Simulation summary

1. Ba₂Bi₂O₂S₃ in C2/m, No. 12, -1.5% (100) biaxial strain: r²SCAN0 calculated band-gap energy 3.15 eV
2. Li₂NaInCl₆ in R3, No. 146, ε_biax = -2.4% in the (101̄0) plane, all other strains zero: r²SCAN+D3(BJ) calculated band-gap energy 4.46 eV
3. Al₅C₃N in P6₃mc, No. 186, ε_biax = +3% in the (101̄0) plane, all other strains zero: HSE06 calculated band-gap energy 1.44 eV; vs observed: unstrained Al5C3N (alloy, P63/mmc): band gap = 2.2 eV
4. Ge₄As₇N in R3, No. 146, lattice fixed to that of Si₄As₇N: vdW-DF-cx calculated band-gap energy 0.00 eV
5. NaLiTe in F4̄3m, No. 216: PBEsol calculated band-gap energy 2.43 eV
6. half-Heusler HfIrAs: HSE12s calculated band-gap energy 0.42 eV
7. PbClI in P3m1: HSE06 calculated band-gap energy 3.44 eV
8. GaAl3As4 in P3m1: RS-DDH calculated band-gap energy 1.85 eV; vs observed: Ga0.25Al0.75As (alloy, F-43m): band gap = 2.0 eV (300 K, indirect, Schottky barrier photoresponse)